{"formula": "InGaN2", "sg": "P-3m1, no. 164", "xc": "LDA", "theoretical band gap Eg [eV]": 0.61, "observed": "In0.5Ga0.5N (alloy, wurtzite, P63mc): band gap = 1.75 eV (film, 295 K, optical absorption)"}
{"formula": "CuBiOTe", "sg": "P4/nmm, no. 129", "xc": "GGA-PBEsol", "density of states within about 0.2 eV of the Fermi energy [states/eV per atom]": 0.104}
{"formula": "Ni3Co3Ga2", "sg": "Pmmm, no. 47", "xc": "GGA-PBEsol", "atomic volume [Å3/atom]": 11.0}
{"formula": "pavonite (AgBi3S5)", "case": "-1.5% isotropic strain within the (100) plane", "xc": "r²SCAN", "unit-cell parameter a [angstrom]": 13.73, "b [angstrom]": 3.977, "lattice parameter c [angstrom]": 16.35, "density [g/cm^3]": 6.685, "average nearest-neighbour interatomic distance [angstrom]": 2.626, "minimum distance from S to its nearest neighbors [angstrom]": 2.531, "observed": "AgBi3S5 (C2/m): a = 13.305, b = 4.042, c = 16.417 Å (X-ray diffraction, on the paper's own axes); unstrained AgBi3S5 (pavonite, C2/m): density = 6.79 g/cm³ (X-ray density from cell)"}
{"formula": "TaZr4W5", "sg": "P4/mmm", "case": "on the lattice of TaNb4W5", "xc": "LAK", "density of states within about 0.2 eV of the Fermi energy [states/eV per atom]": 1.208}
{"formula": "FePd6Co", "sg": "P4/mmm, no. 123", "xc": "LDA", "density of states within about 0.2 eV of the Fermi energy [states/eV per atom]": 1.407, "spin polarization P close to the Fermi level [%]": -61.25, "maximum atom-resolved spin moment [μB]": 3.192}
{"formula": "La3Cu2O7", "sg": "I4/mmm, no. 139", "xc": "r²SCAN", "ΔHf [eV/atom]": -2.59}
{"formula": "BaSiAs2O8", "sg": "C2/m, no. 12", "xc": "BEEF-vdW", "remark": "doubtful: it includes the strain energy of another functional's geometry", "ΔHf [eV/atom]": -1.96}